monoclinic Fe$_{3}$Co$_{4}$Ni$_{5}$ (P2/m)
functional: DFT-PBEsol
density of states within about 0.4 eV of the Fermi energy: 0.905 states/eV per atom
spin polarisation in the vicinity of the Fermi level: -41.78 %
maximum site-projected spin moment: 2.651 μ_B

1T-titanium ditelluride
functional: PBE+D3(BJ)
volume: 25.2 Å³/atom
expt.: volume = 26.76 Å³/atom (diffraction)

cubic AuZnGa (F$\bar{4}$3m)
functional: DFT-PBEsol
density of states within about 0.2 eV of the Fermi energy: 0.333 states/eV per atom
mean carrier speed at the Fermi energy: 12.11 10⁵ m/s
polycrystalline shear modulus in the Voigt-Reuss-Hill approximation: 10.48 GPa
polycrystalline Young's modulus (Hill): 30.36 GPa
C$_{11}$: 104.5 GPa
C$_{12}$: 93.09 GPa

cubic Au$_{2}$Si (Fd$\bar{3}$m)
functional: DFT-PBE
volume: 19.5 Å³/atom

cubic lutetium dihydride, -3% biaxial strain in the (001) plane, other dimensions held
functional: PBEsol+D3(BJ)
calculated energy band gap: 0.00 eV
expt.: unstrained LuH2 (Fm-3m): band gap = 0 eV (a metal, no gap)

MnFeNi2 (C2/m), -1% uniaxial strain along [100]
functional: DFT-PBE
remark: not the ground state
distance from Mn to its farthest first-shell neighbor: 2.519 Å
average strain perpendicular to the loading direction: 0.184 %

B1 yttrium nitride
functional: DFT-HSE06
calculated energy band gap: 1.08 eV
expt.: band gap = 1.5 eV

SnSi4C3Ge2 (P3m1), at 2.5 GPa
functional: PET-MAD-S 1.6 (machine-learned potential)
volume: 15.0 Å³/atom

2H-molybdenum ditelluride (P6$_{3}$/mmc), -2% biaxial strain in the (0001) plane
functional: HSE06@PBE
calculated energy band gap: 1.04 eV
expt.: unstrained MoTe2 (2H, P63/mmc): band gap = 0.86 eV (300 K, near-infrared transmission in diamond anvil cell)

monoclinic Mg$_{2}$SiGeO$_{6}$ (Cm)
functional: HSE06@PBE
calculated lowest direct band-gap energy E$_{dir}$: 4.964 eV

orthorhombic iridium monosilicide
functional: PET-OMAD-S (machine-learned potential)
volume: 14.0 Å³/atom
expt.: volume = 13.99 Å³/atom (diffraction)

trigonal CuCo (P$\bar{3}$m1), on the lattice of RhCo
functional: PW91
density of states within about 0.4 eV of the Fermi energy: 0.774 states/eV per atom
maximum site-projected spin moment: 1.707 μ_B

ScGaO3 (R3c)
functional: DFT-PBEsol
calculated lowest direct band-gap energy E$_{dir}$: 3.926 eV

B2 RuTi
functional: DFT-PBE
incompressibility: 215 GPa

monoclinic SnSi$_{3}$CGe$_{3}$ (Cm), +1.2% uniaxial strain along [001]
functional: GFN1-xTB (tight binding)
volume: 20.6 Å³/atom

rhombohedral Nb$_{2}$CN (R$\bar{3}$m), +0.75% biaxial strain in the (10-10) plane
functional: DFT-PBEsol
strain perpendicular to the (10$\bar{1}$0) plane: -0.516 %